Computed values

r2SCAN gives BaCa2PBi [P4mm, no. 99] a V/N of 38.8 Å³ per atom.

SCAN gives RbOsF6 [R-3m, no. 166] a calculated band gap of 2.23 eV.

r2SCAN predicts that Al6N3PAs2 [P31m] has a ρ_calc of 3.411 g/cm³, an average nearest-neighbor distance of 2.040 Å, an a-axis lattice constant of 6.082 Å, a cell length c of 5.846 Å and an average first-shell bond length around the Al site of 2.061 Å.

PBEsol predicts that Ti3HfCN3 [P4mm, no. 99] has a c33 of 564.0 GPa, a c44 of 163.4 GPa, a Poisson's ratio (Hill) of 0.217, a polycrystalline longitudinal elastic wave velocity vl of 8.262 km/s, a transverse acoustic velocity vT in polycrystalline form of 4.965 km/s and a Debye temperature (elastic) of 756.6 K.

PBEsol predicts that RuAl7 [Cmmm, no. 65] has a density of states within about 0.2 eV of the Fermi energy of 0.480 states/eV per atom.

PBEsol gives ordered Rb2PtSTe0.5Se0.5 [Cm, no. 8] a lowest q = 0 optical phonon frequency ν_opt (minus sign if imaginary) of 44.20 cm-1.

r2SCAN predicts that MgY2SnO6 [R-3, no. 148] (remark: without LO-TO splitting) has a top zone-centre optical mode of 675 cm-1.

r2SCAN+D3(BJ) predicts that As4Se3 [R-3m] (at 4.5 GPa) has a lowest q = 0 optical phonon frequency ν_opt (minus sign if imaginary) of 43.03 cm-1.

PBEsol predicts that HfNi5 [Cmmm, no. 65] (biaxially strained by +1.5% in the (100) plane) has a V/N of 11.9 Å³ per atom.

M06 predicts that LaNbSe4 [C2/c, no. 15] (remark: doubtful) has a calculated minimum vertical band gap of 1.276 eV.

PBEsol predicts that ordered CdSnAs0.5Sb1.5 [C2, no. 5] has a V/N of 32.6 Å³ per atom.

PBEsol gives BaPbF4 [P4/mmm] a lowest q = 0 optical phonon frequency ν_opt (minus sign if imaginary) of 50.13 cm-1, an orientationally averaged electronic relative permittivity εr,∞ of 2.881, a n∞ (orientational average) of 1.697 and a birefringence n∥ − n⊥ relative to the optic axis of -0.022.

SevenNet-l3i5 (machine-learned potential) predicts that ZrPtZnIn [F-43m, no. 216] has a lowest q = 0 optical phonon frequency ν_opt (minus sign if imaginary) of 66.71 cm-1.

PBEsol predicts that Co2WSi3 [P-4m2, no. 115] has a Hill shear modulus of 108.6 GPa, an E_VRH of 279.0 GPa, a c11 of 387.2 GPa, a c12 of 108.7 GPa, a c13 of 145.6 GPa and a c33 of 366.0 GPa.

LDA predicts that anti-CdI2-type Ti2O has a V/N of 11.6 Å³ per atom.

HISS gives NbIrTiAl [F-43m, no. 216] (remark: not the ground state) a bulk modulus B0 of 206 GPa.

PET-OMat-S+D3(BJ) (machine-learned potential) predicts that ordered Ga0.8Al0.2P0.2As0.8 [R3m, no. 160] (biaxially strained by -1.5% in the (0001) plane) (remark: without LO-TO splitting) has a top zone-centre optical mode of 442 cm-1.

r2SCAN gives Ta3In [P4/mmm, no. 123] (biaxially strained by -2.4% in the (100) plane) a cell length c of 6.206 Å, a ρ_calc of 14.90 g/cm³, an average nearest-neighbor distance of 2.861 Å, a minimum distance from Ta to its nearest neighbors of 2.836 Å, a longest Ta–X distance (X = first-shell neighbor) of 3.527 Å and an out-of-plane strain ε⊥ for the (100) orientation of 2.805 %.

r2SCAN predicts that rutile VO2 [P4_2/mnm, no. 136] (+2% uniaxial deformation along [110]) has a V/N of 9.9 Å³ per atom. In experiments on unstrained VO2 (P42/mnm), the volume is 9.77 Å³/atom (diffraction).

r2SCAN+rVV10 predicts that PbZnTe2 [P3m1] (remark: without LO-TO splitting) has a top zone-centre optical mode of 214 cm-1.

PET-OMAD-S (machine-learned potential) predicts that Pt3Ir3GeSi2 [P-62m] has a formation enthalpy of -0.29 eV/atom.

r2SCAN+D3(BJ) predicts that Zn6SSe5 [P3m1, no. 156] has a formation enthalpy of -0.85 eV/atom.

r2SCAN-L gives PdAu2InSb2 [P-4m2] a density of states within about 0.2 eV of the Fermi energy of 0.502 states/eV per atom.

PBEsol predicts that KF2 [R-3m, no. 166] has a V/N of 20.8 Å³ per atom.

HSE06 gives ZrGeC2 [P3m1] (remark: doubtful: it includes the strain energy of another functional's geometry) a formation enthalpy of 0.19 eV/atom.

r2SCAN gives alpha-Ga2O3 [R-3c, no. 167] an εs of 14.2. Experiment gives Ga2O3 (alpha, corundum, R-3c) a static permittivity of 18.01 (film, along c, 300 K, infrared ellipsometry with LST relation).

r2SCAN+SOC gives Pt5AlSi [P4/mmm, no. 123] a V/N of 15.0 Å³ per atom.

MS-PBEl gives Y2Ir2In [Immm] (-3% biaxial strain in the (100) plane) a density of states within about 0.2 eV of the Fermi energy of 0.682 states/eV per atom, a strain energy Es of 20.74 meV atom⁻¹ and a mean in-plane stress σ∥ (positive = tensile) of -5.357 GPa.

r2SCAN gives V2Pd8NiRu [C2/m] an a-axis lattice constant of 8.947 Å, a lattice constant b of 8.186 Å, a cell length c of 4.671 Å, a ρ_calc of 10.99 g/cm³, an average nearest-neighbor distance of 2.663 Å and an angle β between the conventional lattice vectors a and c of 100.7 degrees.

PBEsol gives ordered AlAs0.75Sb0.25 [Pmm2, no. 25] (biaxially strained by +0.5% in the (001) plane) a strain energy Es of 0.354 meV atom⁻¹ and a mean in-plane stress σ∥ (positive = tensile) of 0.486 GPa.

HSE06 gives Ca2HfOS3 [Immm, no. 71] a calculated band gap of 2.43 eV.

HSE06 gives ordered Cd0.2Mg0.8S0.8Se0.2 [I-4m2, no. 119] (biaxially strained by -3% in the (110) plane) a calculated band gap of 3.60 eV.